## MoW2Si6 (C222), (001) face, 19.8-Å-thick slab
r2SCAN results
workfunction: 4.1 eV

## Pt3S2Se4 (C2/m), neutral Pt-on-S antisite, 27-atom cell
PBEsol results
density of states within about 0.4 eV of the Fermi energy: 0.226 states/eV per atom

## In8CuAu (C222), (010) face, 6.1-Å-thick slab
PBE results
remark: doubtful
density of states within about 0.2 eV of the Fermi energy: 0.492 states/eV per atom

## VNb2TaO10 (P-4), neutral Ta on the Nb site, 28-site supercell
PBEsol results
average outward displacement of the defect's nearest neighbors: 0.002 Å
maximum host-atom displacement Δr_max: 0.016 Å

## MoW2N3 (P-6m2), neutral Mo vacancy, biaxially strained by +2% in the (0001) plane, cell of 24 atoms
PBEsol results
average outward displacement of the defect's nearest neighbors: 0.023 Å
maximum host-atom displacement Δr_max: 0.091 Å

## Zn4MgS5 (I-4)
MACE-MPA-0 (machine-learned potential) results
VRH shear modulus G: 27.32 GPa
Young's modulus (Voigt–Reuss–Hill average): 72.22 GPa
elastic constant C11: 96.71 GPa
elastic constant C12: 48.17 GPa
elastic constant C13: 57.65 GPa
elastic constant C33: 87.86 GPa

## orthorhombic perovskite ZrBaS3, Cl at the S position (4-fold site), x_Cl = 4.17%
PBEsol results
calculated maximum gap around the Fermi energy: 0.926 eV
calculated highest occupied to lowest unoccupied eigenvalue gap: 0.000 eV
experiment: undoped ZrBaS3 (distorted perovskite, Pnma): band gap = 1.81 eV (ceramic, 300 K, photoluminescence)

## tetragonal rutile SnO2, (100) face, 11.9-Å-thick slab
HSE06@PBE results
calculated minimum vertical band gap: 3.143 eV
experiment: bulk SnO2 (P42/mnm): band gap = 3.6 eV (300 K, optical)

## ScNa2CPO7 (P21/m)
HSE06 results
calculated maximum gap around the Fermi energy: 6.561 eV
calculated highest occupied to lowest unoccupied eigenvalue gap: 6.561 eV

## Th2SbN2 (I4/mmm), Bi at the Sb position, doped at 1 in 5, biaxially strained by -2% in the (001) plane
PBEsol results
density of states within about 0.4 eV of the Fermi energy: 0.223 states/eV per atom

## Hg4Te3Se (P-43m)
PBEsol results
VRH Poisson's ratio: 0.360

## AlGa4As5 (R3m), neutral Ga vacancy (site 3 of 4), 30-site supercell, all Δμ = 0 relative to the elemental phases
optB88-vdW results
remark: doubtful: it includes the strain energy of another functional's geometry
formation enthalpy: 2.9 eV

## Nb2W3Mo2 (C2/m)
LDA results
calculated bandgap energy: 0.0 eV

## ZrHfSe2Te2 (P-3m1), In at the Hf position, substitution level 1/4
r2SCAN+rVV10 results
remark: doubtful: it includes the strain energy of another functional's geometry
substitution energy E_sub: 2.7 eV

## Rb2TeBr3Cl3 (Fmm2)
MACE-MPA-0 (machine-learned potential) results
remark: doubtful: the cell and its end members may not have kept one structure
alloy formation enthalpy from the Fm-3m parent compounds Rb2TeCl6 and Rb2TeBr6: 2.573 meV/atom

## NiPdCo4S8 (F-43m)
LDA results
density of states within about 0.4 eV of the Fermi energy: 0.508 states/eV per atom
alloy formation enthalpy from the I41/amd parent compounds NiCo2S4 and PdCo2S4: 8.435 meV/atom

## In3AlGaP5 (Cm), (010) surface, 6.0 Å film
PBEsol results
calculated minimum vertical band gap: 0.743 eV

## W3MoSe8, atomically thin sheet
PBEsol results
remark: doubtful: the cell and its end members may not have kept one structure
mixing energy relative to isostructural MoSe2 and WSe2 sheets: -1.248 meV/atom

## PtSSe (C2/m)
r2SCAN+rVV10 results
remark: doubtful: the average over energy may be far from the value at the Fermi level itself, and can even change the other way
density of states within about 0.4 eV of the Fermi energy: 0.077 states/eV per atom

## Ag3CuI4 (P-43m)
PBE results
conduction-band effective mass: 0.17 m₀

## Ni2CoSi6 (P-3m1), (10-10) face, 9.8-Å-thick slab
MACE-MPA-0 (machine-learned potential) results
specific surface energy: 1.4 J/m2

## Ag2NiSn (P4/nmm), (100) surface, 6.3 Å film
PBEsol results
workfunction: 4.6 eV

## Mn4Si3Ge (R3)
AM05 results
remark: doubtful: the average over energy may be far from the value at the Fermi level itself, and can even change the other way
spin polarisation near the Fermi level: -15.46 %

## α-ZnCl2, (110) face, 7.8-Å-thick slab
HSE06@PBE results
electron affinity χ: 3.4 eV

## AlInS3 (P63/mmc), Sn at the In position, x_Sn = 12.5%
PBE results
remark: doubtful
calculated maximum gap around the Fermi energy: 0.501 eV

## GeSiN2O (P21), (001) surface, 9.6 Å film
PBEsol results
electron affinity χ: 3.8 eV

## C14 Mn2Zr
AM05 results
density of states within about 0.4 eV of the Fermi energy: 1.315 states/eV per atom
spin polarisation near the Fermi level: 11.69 %
maximum local spin moment: 0.807 μB

## WC-type NbN, neutral N vacancy, supercell of 36 atoms, under niobium-rich conditions
SevenNet-0 (machine-learned potential) results
formation enthalpy: 1.2 eV

## GaAlAg2As2I2 (C2), (100) face, 9.2-Å-thick slab
r2SCAN results
electron affinity χ: 4.2 eV

## ZnMg2O3 (P2/m)
r2SCAN results
unit cell dimension a: 5.175 Å
unit cell dimension b: 2.991 Å
c-axis length: 7.319 Å

## SnSi5C4Ge2 (P1), neutral Si self-interstitial, 24-site supercell
r2SCAN results
maximum host-atom displacement Δr_max: 1.127 Å

## HfTi2N3 (R32)
SevenNet-0 (machine-learned potential) results
S-wave velocity of the polycrystalline material: 3.841 km s⁻¹
Debye temperature from elastic wave velocities: 582.4 K